Calculated properties

| crystal | symmetry | case | observed | method | remark | result |
|---|---|---|---|---|---|---|
| TiMn7Ge4 | C2/m | - | - | PBEsol | doubtful: the cell and its end members may not have kept one structure | ΔH_mix relative to Mn2Ge (I4/mmm) and Ti2Ge (I4/mmm) -28.86 meV/atom |
| ordered MgS0.5Te0.5 | I-42d | - | - | r2SCAN | - | calculated minimum vertical band gap 3.118 eV |
| InGa4AlSb6 | P3m1 | -1.5% uniaxial deformation along [11-20] | - | PBEsol | without LO-TO splitting | highest Γ-point phonon frequency 319 cm⁻¹ |
| MnGa4 | Im-3m | +1% biaxial strain parallel to (001) | MnGa4 (Im-3m): ordered moment 0.8 μB (for Mn, at 1.5 K, by neutron powder diffraction, on a polycrystal) | r2SCAN+rVV10 | - | electronic DOS in a window of about ±0.4 eV centered on the Fermi energy 0.246 states/eV per atom; maximum atom-resolved spin moment 1.994 Bohr magnetons; E_strain 1.954 meV/atom; average in-plane normal stress (+ tensile, − compressive) 1.802 GPa |
| InAl3N4 | Amm2 | +3% biaxial strain in the (001) plane | - | vdW-DF2 | - | calculated minimum vertical band gap 2.309 eV |
| Sn2GePb5 | Cmm2 | +2% biaxial strain parallel to (001) | - | PBEsol | without LO-TO splitting | highest Γ-point phonon frequency 182 cm⁻¹ |
| ordered Sn0.5Ge0.5O2 | I-4m2 | at a pressure of 5 GPa | - | BLYP | - | calculated band gap E_g 1.6 eV |
| Mg2Cd5STe6 | R3m | +2.4% biaxial strain parallel to (0001) | - | GW (G0W0@r2SCAN) | - | calculated band gap E_g 1.3 eV |
| GaAl2Sb3 | Pmn21 | - | - | PET-OMat-S (machine-learned potential) | - | V/N 30 Å^3/atom |
| K2CdSiTe4 | I-42m | strained +2.4% in shear between [110] and [001] | - | r2SCAN | - | total (electronic + ionic) dielectric constant 10 |
| Cd4MgS4Se | R3m | - | - | r2SCAN+D3(BJ) | - | V/N 25 Å^3/atom |
| Sn2PbSiO8 | Imm2 | - | - | PBEsol | - | m_h* (harmonic average over directions) 1.465 m₀; VRH shear modulus G 68.19 GPa; E_VRH 182.4 GPa; Poisson's ratio (Voigt–Reuss–Hill average) 0.337; polycrystalline longitudinal sound velocity 6.199 km/s |